According to HISS, Mo4TaW4 (I4/mmm, #139) has a volume of 15.8 Å³ per atom.
According to r²SCAN, ilmenite CdO3Sn (R-3, #148) (uniaxial strain ε = -1% along [11-20]) has a volume of 13.0 Å³ per atom.
According to r²SCAN, AgInSe2 (R-3m) has a volume of 22.6 Å³ per atom. Experimentally, AgInSe2 (I-42d) has a volume of 27.27 Å³/atom (diffraction).
According to rev-vdW-DF2, Mo3S2Se6V (Pm, #6) (-2.4% (001) biaxial strain) has a volume of 18.9 Å³ per atom.
According to r2SCAN+rVV10, CdPb3SSe3 (Imm2, #44) (uniaxial strain ε = -1% along [100]) has a volume of 26.7 Å³ per atom.
According to r²SCAN, Ca2O6RhZn (C2/m, #12) (2.5 GPa) has a volume of 11.4 Å³ per atom.
At the PBEsol level, AlRhU (P-62m, #189) shows a volume of 17.9 Å³ per atom. In experiments on AlRhU (P-62m), the volume is 18.79 Å³/atom (diffraction).
At the rMS-RPBEl level, Na2S4SbSc (P2/m, #10) shows a volume of 22.3 Å³ per atom.
At the PET-OMAD-S (machine-learned potential) level, ordered Hf2.5Zr0.5ZnO (Amm2, #38) (4 GPa) shows a volume of 15.5 Å³ per atom.
According to PBEsol, Al4BaPbS8 (P422, #89) (-1.5% (100) biaxial strain) has a volume of 23.2 Å³ per atom.
According to MACE-MPA-0 (machine-learned potential), MoSi3V4 (Cmmm, #65) (2 GPa) (remark: doubtful: it relaxed to a cell whose proportions differ from the given one's by over 8%) has a volume of 13.2 Å³ per atom.
According to r²SCAN, Ni3PdPt4 (I4/mmm, #139) (remark: doubtful) has a volume of 13.7 Å³ per atom.
At the PET-MAD-S 1.6 (machine-learned potential) level, ordered Ba0.5Sr0.5Al2S4 (C222, #21) (+2% (100) biaxial strain) shows a volume of 25.6 Å³ per atom.
At the revTPSS level, ordered Cd0.25Hg0.75Se0.75Te0.25 (Amm2, #38) shows a volume of 31.2 Å³ per atom.
According to r²SCAN, Au3Sb (Pm-3m, #221) has a volume of 19.4 Å³ per atom.
At the MACE-MPA-0 (machine-learned potential) level, CS3Sb2Y6 (C2/m, #12) shows a volume of 24.3 Å³ per atom.